DFT results

Formula, Symmetry, System, Theory, Remark, Result, lab value
Cs2S, P63/mmc, -, PBE+D3, -, bulk modulus K 17 GPa, Cs2S (Pnma): bulk modulus = 6.7 GPa
cubic boron monophosphide, -, -, DFT-LDA, -, density ρ 3.060 g cm⁻³; average nearest-neighbor distance 1.946 Å; lattice parameter along the a axis 4.493 Å; mean distance between the boron site and the 4 closest atoms 1.946 Å, "density = 2.97 g/cm³ (cubic), a = 4.538 Å (zinc blende, single crystal, 100 K, single-crystal XRD)"
B2 cobalt monoaluminide, "Pm3̄m, #221", +1% (001) biaxial strain, r2SCAN meta-GGA, without LO-TO splitting, ω_max(Γ) 342 cm⁻¹, -
GeSi3O8, C2/m, -0.8% biaxial strain in the (001) plane, rigid-ion Morse (force field), -, lowest optical phonon frequency at Γ (imaginary shown as negative) 208.3 cm⁻¹, -
titanium(III) oxyfluoride, "R3̄m, #166", -0.5% (0001) biaxial strain, DFT (PBEsol), -, ε_zz (z normal to the (0001) plane) 0.813 %, -
GeF4, -, sheet, r2SCAN+SOC, doubtful, m_h* (harmonic average over directions) 6.526 m₀, -
delta-MoN, P63mc, at 10 GPa, DFT-LDA, -, DOS near E_F (about ±0.4 eV) 0.388 states/eV per atom, -
Hf3ZrN4, C2/m, +1% uniaxial strain along [001], DFT (PBEsol), -, DOS near E_F (about ±0.2 eV) 0.301 states/eV per atom; strain energy per atom 1.276 meV/atom; uniaxial stress (tension positive) 3.584 GPa, -
cesium gold selenide CsAu₃Se₂, "P3̄m1, #164", -0.75% (101̄0) biaxial strain, DFT (PBEsol), -, cell volume per atom 29 Å³ per atom, unstrained CsAu3Se2 (P-3m1): volume = 29.64 Å³/atom (diffraction)
cobalt monogermanide, "R3̄m, #166", -, DFT (PBEsol), -, ΔH_f -0.1 eV per atom, -
copper scandium aluminum oxide Cu₂ScAlO₄, "P3̄m1, #164", -, DFT (PBE), -, G_VRH 54.48 GPa; VRH Young's modulus 145.4 GPa; elastic constant C11 214.5 GPa; elastic constant C12 74.87 GPa; elastic constant C13 94.63 GPa, -
aluminium phosphide, "P6̄m2, #187", -, DFT (PBE), -, DOS near E_F (about ±0.2 eV) 0.308 states/eV per atom; average v_F 11.30 10⁵ m/s; energy relative to wurtzite 480.9 meV/atom, -
AgHgO, P4/mmm, at 2.5 GPa, revPBE, -, DOS near E_F (about ±0.2 eV) 0.396 states/eV per atom; average v_F 5.601 10⁵ m/s, -
K₄Cl₃Br, "R3̄m, #166", +1% (0001) biaxial strain, PBE+D3, -, cell volume per atom 34 Å³ per atom, -
tantalum tungsten carbide TaWC₂, "R3̄m, #166", +3.6% strain applied along the [0001] axis, PET-OMat-S (machine-learned potential), -, strain energy per atom 15.92 meV/atom; uniaxial stress (tension positive) 12.68 GPa, -
fluorite-type cobalt disilicide, "Fm3̄m, #225", -2.25% (111) biaxial strain, DFT (PBEsol), without LO-TO splitting, ω_max(Γ) 369 cm⁻¹, -